Mg3Zn3S5Se (P1) by WC → hole mass (harmonic mean over directions) 0.514 m_e
BaCaMnO4 (Fmm2) by PBEsol (remark: doubtful: it relaxed to a cell whose proportions differ from the given one's by over 8%) → computed band gap 0.5 eV
Fe2Pt7 (Fmmm) by SCAN+rVV10 (remark: doubtful: it includes the strain energy of another functional's geometry) → formation energy -0.3 eV per atom
NaLiMoO4 (I-4) by PBEsol → computed smallest direct gap 4.650 eV
TiNb2WCo2 (I4mm) by SevenNet-0 (machine-learned potential) → volume 15 Å³ per atom
Hf4Ru3Zn (P4/mmm), at 8 GPa by r2SCAN → lattice constant a 3.196 Å, lattice constant c 12.83 Å, density 13.72 g/cm³, mean distance to the nearest neighbour 2.764 Å, shortest distance from Ru to its first shell of neighbours 2.756 Å, longest distance from Ru to its first shell of neighbours 2.774 Å
PbMg2Cl6 (P-31m), +3.38% shear, axes [1-100] and [11-20] by WC → computed band gap 4.1 eV
Ca3In2O6 (I4/mmm) by LAK → hole mass (harmonic mean over directions) 0.931 m_e
ZnSiO3 (R32), -0.5% biaxial strain in the (0001) plane by PBEsol → volume 9 Å³ per atom [experimental value: unstrained ZnSiO3 (C2/c): volume = 11.05 Å³/atom (diffraction)]
CuFeP2 (P2_1/m) by PBEsol → mean distance from the Cu site to its 12 nearest neighbours 2.672 Å
In2Ga3P4Sb (Cm) by r2SCAN → lattice constant a 13.40 Å, lattice constant b 4.076 Å, lattice constant c 9.979 Å, density 4.763 g/cm³, mean distance to the nearest neighbour 2.426 Å, β of the conventional cell 118.9 °
MnAs2O6 (P-31m), moments aligned in the same direction by AM05+U → largest spin moment on one atom 4.669 μB
Ba2ZnAsBi (Cmc21) by MACE-MPA-0 (machine-learned potential) → lowest optical phonon at the zone centre (negative if imaginary) 30.62 cm⁻¹
FePt5 (C2/m) by r2SCAN (remark: doubtful: it includes the strain energy of another functional's geometry) → formation energy -0.2 eV per atom
YTiH6 (Fm-3m) by SevenNet-l3i5 (machine-learned potential) → bulk modulus 54 GPa
MnCo5Ga2 (I4/mmm), biaxially strained by +1% in the (110) plane by PBEsol → volume 11 Å³ per atom
Pb3MgSe4 (R-3m), +1.5% uniaxial deformation along [1-100] by TASK → hole mass (harmonic mean over directions) 0.207 m_e
HfZrNbSb (I4/mmm) by r2SCAN → density 9.630 g/cm³, mean distance to the nearest neighbour 3.013 Å, lattice constant a 5.165 Å, lattice constant c 12.53 Å, mean distance from the Hf site to its 10 nearest neighbours 3.043 Å
Ru2Pt4CoCu (C222) by MACE-MPA-0 (machine-learned potential) → shear modulus (Hill average) 105.3 GPa, Young's modulus (Hill average) 277.3 GPa, Poisson's ratio (Hill average) 0.316, longitudinal speed of sound in a polycrystal 4.937 km/s, transverse speed of sound in a polycrystal 2.558 km/s, elastic Debye temperature 351.6 K
Fe2Pt3Pd7 (C2/m), +3.6% shear strain between [010] and [100] by HSE06 → density of states within about 0.4 eV of the Fermi level 0.503 states/eV per atom, spin polarisation near the Fermi level -47.87 %, largest spin moment on one atom 3.815 μB, energy relative to the unstrained cell 4.944 meV/atom, shear stress 2.905 GPa
HfN (hafnium(III) nitride) (P6_3/mmc), NiAs-type starting geometry by RPA@r²SCAN → formation energy -1.4 eV per atom [experimental value: HfN (Fm-3m): formation enthalpy = -369.3 kJ/mol (298 K)]
ZnGa2GeO6 (P-6m2), on the lattice of ZnIn2GeO6 by AM05 → computed band gap 0.0 eV
Na2CdSTe (P3m1) by BEEF-vdW → mean electron effective mass 0.14 electron masses
Fe2CoAlC (P4/mmm), at p = 6 GPa by PBEsol+DMFT → largest lasting moment of a d shell in the paramagnet 0.589 μB, largest instantaneous moment of a d shell 1.789 μB, mass enhancement of the quasiparticles 1.807